Calculated properties

Q: What does MACE-MPA-0 (machine-learned potential) give for orthorhombic TiAg2Cs2Te4 (#21)?
A: The mean atomic volume is 37.5 Å³ per atom.

Task: estimate the MS1 result for tetragonal NiTl2Br5 (#107).
Answer: mean atomic volume 33.8 Å³ per atom

Q: What does GFN1-xTB (tight binding) give for wurtzite AlAs?
A: The mean atomic volume is 21.7 Å³ per atom.
Experimentally, AlAs (F-43m) has a volume of 22.67 Å³/atom (diffraction).

Task: estimate the r2SCAN result for tetragonal Ag2MgSiS4 (#121).
Answer: mean atomic volume 21.7 Å³ per atom

Task: estimate the r2SCAN+SOC result for Ga4N3P (P3m1).
Answer: mean atomic volume 13.3 Å³ per atom

Q: What does PBEsol give for hexagonal ScHfB4 (#191) (2 + 2 superlattice)?
A: The mean atomic volume is 9.8 Å³ per atom.

Task: estimate the BEEF-vdW result for Ta4GaSi (I422).
Answer: mean atomic volume 16.7 Å³ per atom

Q: What does SevenNet-l3i5 (machine-learned potential) give for tetragonal GeO2 (-0.8% uniaxial strain along [001])?
A: The mean atomic volume is 9.7 Å³ per atom.
As measured, unstrained GeO2 (P42/mnm) has a volume of 9.22 Å³/atom (diffraction).

Task: estimate the HSE06 result for rhombohedral AlKS2 (#166).
Answer: mean atomic volume 20.4 Å³ per atom

Task: estimate the PBEsol result for hexagonal BaTe (#194).
Answer: mean atomic volume 41.5 Å³ per atom
In the lab, BaTe (Fm-3m) shows a volume of 42.62 Å³/atom (diffraction).

Q: What does r2SCAN give for rhombohedral ReTa4 (#166)?
A: The mean atomic volume is 17.2 Å³ per atom.

Q: What does AM05 give for LiZrPtIn (F-43m)?
A: The mean atomic volume is 17.0 Å³ per atom.

Task: estimate the r2SCAN+D3(BJ) result for rhombohedral Mo2SSe2Te (#160).
Answer: mean atomic volume 20.8 Å³ per atom

Q: What does MS-B86bl give for Ta8AlGaGe2 (P422)?
A: The mean atomic volume is 16.7 Å³ per atom.

Task: estimate the PET-OMAD-S (machine-learned potential) result for MgBePb2As4 (I-4).
Answer: mean atomic volume 25.7 Å³ per atom

Q: What does PET-OMAD-S+D3(BJ) (machine-learned potential) give for rhombohedral WIn6O12 (#148) (+3% biaxial strain in the (0001) plane)?
A: The mean atomic volume is 12.6 Å³ per atom.
When unstrained WIn6O12 (R-3) is measured, the volume is 12.19 Å³/atom (diffraction).

Q: What does LDA give for trigonal ZrLaPO6 (#149)?
A: The mean atomic volume is 12.4 Å³ per atom.

Task: estimate the CHGNet 0.3.0 (machine-learned potential) result for zinc-blende BP (F-43m) (-2% uniaxial strain along [110]).
Answer: mean atomic volume 11.7 Å³ per atom
When unstrained BP (F-43m) is measured, the volume is 11.77 Å³/atom (diffraction).

Task: estimate the rVV10 result for Ga4BiSb3 (I4mm).
Answer: mean atomic volume 27.4 Å³ per atom

Q: What does MACE-MPA-0 (machine-learned potential) give for monoclinic ZrMgNa2Se4 (#10)?
A: The mean atomic volume is 23.6 Å³ per atom.

Task: estimate the r2SCAN result for tetragonal In4ZnPd (#123).
Answer: mean atomic volume 22.3 Å³ per atom

Task: estimate the PBEsol result for tetragonal Zn2PbBeS4 (#121).
Answer: mean atomic volume 20.3 Å³ per atom

Q: What does PET-OMat-S (machine-learned potential) give for hexagonal Ir3Co2Ti3 (#189)?
A: The mean atomic volume is 14.0 Å³ per atom.

Task: estimate the SevenNet-l3i5 (machine-learned potential) result for cubic PdMgF6 (#225).
Answer: mean atomic volume 15.3 Å³ per atom
Experiment gives PdMgF6 (R-3) a volume of 12.06 Å³/atom (diffraction).